{"compound": "Pd5SnPb", "space_group": "P4/mmm", "system": "-0.5% uniaxial strain along [001]", "method": "r2SCAN", "V/N [Å³ per atom]": 18}
{"compound": "KTO (KTaO3)", "space_group": "Pm-3m, No. 221", "system": "+2% equibiaxial strain in (110)", "experiment": "unstrained KTaO3 (Pm-3m): volume = 12.69 Å³/atom (298 K, diffraction)", "method": "r2SCAN", "V/N [Å³ per atom]": 13}
{"compound": "Ba2CaRuSe6", "space_group": "I4/m, No. 87", "method": "r2SCAN", "V/N [Å³ per atom]": 28}
{"compound": "Hf2NbTe6", "space_group": "P-31m, No. 162", "system": "P-31m-ordered, unlike-pair fraction 67%", "method": "rev-vdW-DF2", "V/N [Å³ per atom]": 28}
{"compound": "FeZn6", "space_group": "Fm-3m, No. 225", "method": "PBEsol", "V/N [Å³ per atom]": 14}
{"compound": "Ag4InGaAl2S8", "space_group": "Amm2, No. 38", "method": "HSE06", "V/N [Å³ per atom]": 22}
{"compound": "C4H3BrN2", "space_group": "P21/c, No. 14", "system": "under 2 GPa", "experiment": "C4H3BrN2 (P21/c) at ambient pressure: volume = 12.61 Å³/atom (193 K, diffraction)", "method": "r2SCAN+D3(BJ)", "V/N [Å³ per atom]": 11}
{"compound": "Ta4Ir5P5", "space_group": "I-4, No. 82", "system": "under 6 GPa", "method": "PBEsol", "V/N [Å³ per atom]": 17}
{"compound": "Ti5Se4", "space_group": "I4/m", "method": "HSE06", "V/N [Å³ per atom]": 18}
{"compound": "In3AlP2Sb2", "space_group": "Fmm2, No. 42", "method": "r2SCAN", "V/N [Å³ per atom]": 29}
{"compound": "zinc germanium arsenide (ZnGeAs2)", "space_group": "R3m, No. 160", "experiment": "ZnGeAs2 (I-42d): volume = 22.40 Å³/atom (diffraction)", "method": "PET-OMAD-S (machine-learned potential)", "V/N [Å³ per atom]": 23}
{"compound": "MnTaMoIr", "space_group": "P4/nmm", "method": "rVV10", "V/N [Å³ per atom]": 16}
{"compound": "Zn7Cu", "space_group": "Fmmm, No. 69", "system": "-3% equibiaxial strain in (010)", "method": "r2SCAN", "V/N [Å³ per atom]": 13}
{"compound": "Mg2Hg4SSe5", "space_group": "P3m1, No. 156", "method": "r2SCAN", "V/N [Å³ per atom]": 28}
{"compound": "C7H5Br2NO2", "space_group": "P-1", "experiment": "volume = 12.35 Å³/atom (293 K, diffraction)", "method": "HSE06+D3(BJ)", "V/N [Å³ per atom]": 12}
{"compound": "Ga4As3Bi", "space_group": "P-43m", "method": "SCAN0", "V/N [Å³ per atom]": 24}
{"compound": "ZrCrP", "space_group": "Pnma", "method": "MACE-MPA-0 (machine-learned potential)", "V/N [Å³ per atom]": 15}
{"compound": "PdCoPt2", "space_group": "P4/mmm, No. 123", "method": "PET-OMat-S (machine-learned potential)", "V/N [Å³ per atom]": 15}
{"compound": "SrPd5Ge2", "space_group": "Immm, No. 71", "system": "+3.6% equibiaxial strain in (001)", "method": "r2SCAN", "V/N [Å³ per atom]": 19}
{"compound": "V3Cr4Si", "space_group": "Pmmm", "method": "MACE-MPA-0 (machine-learned potential)", "V/N [Å³ per atom]": 12}
{"compound": "rutile nickel(II) fluoride", "space_group": "P42/mnm, No. 136", "experiment": "volume = 11.11 Å³/atom (diffraction)", "method": "PBEsol+U", "remark": "not the ground state", "V/N [Å³ per atom]": 11}
{"compound": "Y2CoCrO6", "space_group": "R-3", "method": "BEEF-vdW", "V/N [Å³ per atom]": 11}
{"compound": "Cu3AuS2", "space_group": "R32, No. 155", "system": "uniaxial [0001] strain of +4.5%", "method": "SevenNet-l3i5 (machine-learned potential)", "V/N [Å³ per atom]": 20}
{"compound": "Mn2Co5Pt", "space_group": "P4mm, No. 99", "system": "+1% equibiaxial strain in (110)", "method": "PBEsol", "V/N [Å³ per atom]": 12}